First-principles data

r²SCAN gives W3O8 in Pbam a volume per atom of 12.5 Å³ per atom. As measured, SnO (P4/nmm) has a volume of 17.46 Å³/atom (diffraction). optB86b-vdW predicts that SnO in Cmce has a volume per atom of 17.8 Å³ per atom. HSE predicts that Na₈Tl₇Ni₈CoF₄₈ in P312 has a volume per atom of 14.1 Å³ per atom. r²SCAN predicts that MgHfIr₂ in Fm3̄m has a volume per atom of 15.9 Å³ per atom. r²SCAN gives LaCu₃ in Cmcm a volume per atom of 17.7 Å³ per atom. r²SCAN gives Sc5Ge3N in P63/mcm a volume per atom of 17.6 Å³ per atom. Experiment gives Ga2O3 (C2/m) a volume of 10.44 Å³/atom (273 K, diffraction). HSE gives Ga₂O₃ in Ia3̄ a volume per atom of 9.9 Å³ per atom. r²SCAN predicts that Ca₅B₃N₆ in Im3̄m has a volume per atom of 14.1 Å³ per atom.